Computed values

According to MACE-MPA-0 (machine-learned potential), PbSe (P6_3/mmc, hexagonal) has a formation energy of -0.5 eV per atom. When PbSe (Fm-3m) is measured, the formation enthalpy is -25.1 kcal/mol (298 K, hot-zone calorimetry).
At the GGA-PBE level, CoNi3Si8 (C2/m) (+3.6% shear strain between [010] and [100]) shows a mean distance to the nearest neighbour of 2.321 Å, a shortest distance from Ni to its first shell of neighbours of 2.328 Å and a longest distance from Ni to its first shell of neighbours of 2.368 Å.
According to mBJ, Sc2Y2AlN5 (C2/m, monoclinic) has an electron effective mass of 0.36 electron masses.
According to SCAN, Sn3GeSe4 (P4/mmm) has a calculated band gap of 0.0 eV.
According to GGA-PBEsol, IrCo2Pt (I-4m2, tetragonal) has a magnetic moment of 0.8 μB per atom.
According to GGA-PBEsol, LiGaO2 (Fd-3m, cubic) has a formation energy of -2.0 eV per atom.
At the GGA-PBEsol level, AlB2 (P6/mmm) shows a bulk modulus of 192 GPa. Experimentally, it has a bulk modulus of 170 GPa.
At the LDA level, a free-standing 2D crystal of SbVS4 (cell parameters taken from SbVSe4) shows a density of states within about 0.2 eV of the Fermi level of 0.338 states/eV per atom and a largest spin moment on one atom of 0.000 μB.
According to r²SCAN, HfZr2N3 (P-3m1, trigonal) has a volume of 12 Å³ per atom.
At the GGA-PBEsol level, ordered MoTiSi1.5Ge0.5 (Pm, monoclinic) (under biaxial strain of +0.5% in the (001) plane) shows a density of states within about 0.2 eV of the Fermi level of 0.506 states/eV per atom, an energy relative to the unstrained cell of 0.411 meV/atom and a mean in-plane stress, positive in tension of 0.862 GPa.
According to GGA-PBE, LaCeCu2Sn2 (P-3m1) (remark: doubtful) has a density of states within about 0.2 eV of the Fermi level of 1.545 states/eV per atom and a spin polarisation near the Fermi level of 79.41 %.
At the rigid-ion Morse (force field) level, Mg4ZrSnO8 (P2/m, monoclinic) (under biaxial strain of +3% in the (001) plane) shows an energy relative to the unstrained cell of 12.16 meV/atom and a mean in-plane stress, positive in tension of 4.741 GPa.
At the r²SCAN+rVV10 level, ordered Ge0.25Si0.75C (Pmm2, orthorhombic) (under biaxial strain of -1% in the (001) plane) shows a longest distance from C to its first shell of neighbours of 1.681 Å and a strain normal to the (001) plane of -0.137 %.
At the GGA-PBEsol level, CsW3O9 (P6/mmm, hexagonal) (uniaxially strained by +1% along [0001]) shows a volume of 14 Å³ per atom.
According to r²SCAN, Ru2Co (Fmmm, orthorhombic) has a magnetic moment of 1.3 μB per atom.
According to r²SCAN, h-ScN has a bulk modulus of 172 GPa. When ScN (Fm-3m) is measured, the bulk modulus is 221 GPa (powder, synchrotron XRD in a diamond anvil cell to 53.9 GPa).
At the GFN1-xTB (tight binding) level, In3GaAlN5 (R3m) shows a lowest optical phonon at the zone centre (negative if imaginary) of 46.53 cm⁻¹.
At the MACE-MPA-0 (machine-learned potential) level, Ta2NbN3 (Cm) (-2.4% biaxial strain in the (001) plane, other dimensions held) shows an energy relative to the unstrained cell of 39.02 meV/atom and a mean in-plane stress, positive in tension of -25.55 GPa.
According to SCAN, AlNbO4 (P-4m2) (remark: doubtful) has an electron effective mass of 0.75 electron masses.
According to r²SCAN, ScNbInC (P-6m2, hexagonal) has a density of states within about 0.2 eV of the Fermi level of 0.302 states/eV per atom.
At the rVV10 level, BP (P6_3/mmc, hexagonal) (remark: without LO-TO splitting) shows a highest zone-center phonon of 953 cm⁻¹. In the lab, BP (zinc blende, F-43m) shows a highest zone-centre phonon of 794 cm⁻¹ (300 K, Raman scattering).
According to SevenNet-l3i5+D3(BJ) (machine-learned potential), ordered ScGa0.5Al0.5O3 (Cm, monoclinic) has a formation energy of -3.0 eV per atom.
According to GFN1-xTB (tight binding), ordered InP0.5As0.5 (Cm, monoclinic) has a volume of 27 Å³ per atom.
At the LDA level, ordered InSe0.75S0.25 (P3m1, trigonal) (remark: without LO-TO splitting) shows a highest zone-center phonon of 269 cm⁻¹.
According to SevenNet-0 (machine-learned potential), ordered Hf0.5Zr0.5N (C2, monoclinic) has a shear modulus (Hill average) of 96.19 GPa, a Young's modulus (Hill average) of 257.8 GPa, a Poisson's ratio (Hill average) of 0.340, a longitudinal speed of sound in a polycrystal of 6.207 km/s, a transverse speed of sound in a polycrystal of 3.056 km/s and an elastic Debye temperature of 446.2 K.
At the HSE06@PBE level, Mg2CdZn3O6 (Cm, monoclinic) shows a calculated band gap of 2.5 eV.
At the PBE0@PBE level, Al4P2AsSb (Pmm2) (+1.5% uniaxial strain along [100]) shows a calculated smallest direct gap of 2.084 eV.
At the non-SCC DFTB (tight binding) level, β-quartz SiO2 (+1.6% (0001) biaxial strain, out-of-plane dimension fixed) (remark: without LO-TO splitting) shows a highest zone-center phonon of 1172 cm⁻¹. Measurements on unstrained SiO2 (P42/mnm) find a highest zone-centre phonon of 966.2 cm⁻¹ (Raman).
According to rev-vdW-DF2, W2SeTe3 (Pm) (+3% uniaxial strain along [010], other dimensions held) has a density of states within about 0.4 eV of the Fermi level of 0.275 states/eV per atom, an energy relative to the unstrained cell of 8.547 meV/atom and a uniaxial stress, positive in tension of 3.598 GPa.
At the PBE0 level, YH2Cl (P6/mmm) shows a calculated band gap of 1.9 eV.
At the r²SCAN level, SnGe (R-3m) (-3% biaxial strain in the (11-20) plane) shows a volume of 28 Å³ per atom.
At the BLYP level, L10 PtFe shows a magnetic moment of 1.6 μB per atom. Experiment gives it a net moment of 1.7 μB/atom.